{"compound": "beta-Si3N4", "space_group": "P63/m", "system": "(0001) surface, 7.2 Å film", "method": "LAK", "EA [eV]": 3.5, "experimental value": "Si3N4 (amorphous): electron affinity = 2 eV"}
{"compound": "rhombohedral Cs1 Lu1 S2", "space_group": "No. 166", "system": "(11-20)-oriented surface, slab thickness = 5.9 Å", "method": "HSE06@PBE", "EA [eV]": 1.7}
{"compound": "TiGeO4", "space_group": "Cmmm", "system": "(010) surface, 13.0 Å film", "method": "DFT-PBE", "EA [eV]": 6.4}
{"compound": "NiWO4", "space_group": "P2/c", "system": "(001) surface, 7.3 Å film", "method": "DFT-PBEsol", "remark": "not the ground state", "EA [eV]": 6.0}
{"compound": "rhombohedral ordered Mg0.5Zn0.5Te", "space_group": "No. 160", "system": "(11-20)-oriented surface, slab thickness = 4.4 Å", "method": "DFT-PBEsol", "EA [eV]": 3.1}
{"compound": "1T-PtSe2", "system": "2D form, 1-layer", "method": "DFT-r2SCAN", "EA [eV]": 4.4}
{"compound": "rutile (TiO2)", "system": "(110)-oriented surface, slab thickness = 9.9 Å", "method": "DFT-PBE", "EA [eV]": 6.0, "experimental value": "TiO2 (rutile, P42/mnm): electron affinity = 4 eV (single crystal, vacuum-reduced n-type, derived using Au work function 4.9 eV, Au Schottky barrier height)"}
{"compound": "rock-salt PbSe", "space_group": "Fm-3m", "system": "(001) surface, 9.3 Å film", "method": "WC", "EA [eV]": 3.8, "experimental value": "PbSe (Fm-3m): electron affinity = 4.2 eV"}
{"compound": "trigonal Ge1 Mg1 N2", "space_group": "No. 156", "system": "(11-20)-oriented surface, slab thickness = 9.6 Å", "method": "PBE+D3(BJ)", "EA [eV]": 4.1}
{"compound": "α-Bi", "system": "(0001)-oriented surface, slab thickness = 3.9 Å", "method": "PBEsol+SOC", "EA [eV]": 4.0}
{"compound": "As1 Br1 Mo1", "system": "point defect S_Br in a sheet, substituted fraction x = 1/12", "method": "HSEsol", "remark": "doubtful", "EA [eV]": 5.9}
{"compound": "GeBiSbTeSe3", "system": "sheet", "method": "LAK", "remark": "doubtful", "EA [eV]": 4.7}
{"compound": "orthorhombic In1 N5 Sc3 Y1", "space_group": "No. 44", "system": "(010)-oriented surface, slab thickness = 9.2 Å", "method": "DFT-r2SCAN", "EA [eV]": 2.8}
{"compound": "hexagonal WO3", "space_group": "No. 191", "system": "(11-20)-oriented surface, slab thickness = 12.4 Å", "method": "DFT-HSE06", "EA [eV]": 6.2, "experimental value": "WO3 (P21/c): electron affinity = 6.4 eV"}
{"compound": "Sr3CrN3", "space_group": "P63/m", "system": "(0001) surface, 5.3 Å film", "method": "DFT-r2SCAN", "remark": "doubtful", "EA [eV]": 1.8}
{"compound": "zinc-blende GaP", "space_group": "F-43m", "system": "(110) surface, 3.8 Å film", "method": "DFT-PBE", "EA [eV]": 3.7, "experimental value": "electron affinity = 3.74 eV ((110) face, photoemission ionisation energy less the band gap)"}
{"compound": "cubic O1 S1 Sn1", "space_group": "No. 198", "system": "(001)-oriented surface, slab thickness = 8.6 Å", "method": "DFT (LDA)", "EA [eV]": 5.5}
{"compound": "cubic diamond (C)", "system": "(110)-oriented surface, H-terminated 8.8 Å slab", "method": "DFT-PBE", "EA [eV]": 1.0}
{"compound": "ferroelectric NaNO2", "system": "(100)-oriented surface, slab thickness = 7.1 Å", "method": "DFT-r2SCAN", "EA [eV]": 3.1}
{"compound": "orthorhombic As3 Ga2 In1", "space_group": "No. 44", "system": "(100)-oriented surface, slab thickness = 6.1 Å", "method": "HSEsol", "EA [eV]": 4.6}
{"compound": "cubic O1 Zn1", "space_group": "No. 216", "system": "(110)-oriented surface, slab thickness = 11.5 Å", "method": "DFT-PBE", "EA [eV]": 4.9, "experimental value": "O1 Zn1 (wurtzite, P63mc): electron affinity = 4.35 eV"}
{"compound": "tetragonal As2 Ga2 In1 P1", "space_group": "No. 119", "system": "(100)-oriented surface, slab thickness = 4.0 Å", "method": "DFT-PBE", "EA [eV]": 3.8}
{"compound": "Mg1 O3 Ti1", "system": "(0001)-cut slab, thickness ≈ 9 Å, Sr substituted for the outermost Mg", "method": "DFT-PBEsol", "EA [eV]": 0.7}
{"compound": "monoclinic ordered Si0.5Ge0.5", "space_group": "No. 12", "system": "(100)-oriented surface, H-terminated 12.8 Å slab", "method": "AM05", "EA [eV]": 3.5}
{"compound": "HfSiO4", "space_group": "Cmmm", "system": "(010) surface, 6.5 Å film", "method": "DFT (LDA)", "EA [eV]": 5.7}
{"compound": "trigonal Al1 As1 P1 Tl1", "space_group": "No. 156", "system": "(11-20)-oriented surface, slab thickness = 6.2 Å", "method": "WC", "EA [eV]": 4.7}
{"compound": "rhombohedral Hf3 S5 Se1", "space_group": "No. 146", "system": "2D form, 2 monolayers", "method": "PBE+D3(BJ)", "EA [eV]": 5.1}
{"compound": "Cd2Zn3S5", "space_group": "R3m", "system": "(11-20) surface, 6.0 Å film", "method": "rev-vdW-DF2", "EA [eV]": 4.2}
{"compound": "ScGeSbTe4", "space_group": "R3m", "system": "sheet, 2 layers", "method": "RPBE", "remark": "doubtful", "EA [eV]": 4.2}
{"compound": "HfS2", "space_group": "P63/mmc", "system": "sheet, 4 layers", "method": "rev-vdW-DF2", "EA [eV]": 6.2}
{"compound": "orthorhombic Al1 Br4 Cs1", "space_group": "No. 62", "system": "(100)-oriented surface, slab thickness = 12.6 Å", "method": "DFT-PBE", "EA [eV]": 2.4}
{"compound": "zinc-blende ZnS", "space_group": "No. 216", "system": "(110)-oriented surface, slab thickness = 3.8 Å", "method": "DFT-HSE06", "EA [eV]": 2.8, "experimental value": "electron affinity = 3.8 eV ((110) face, photoemission ionisation energy minus band gap)"}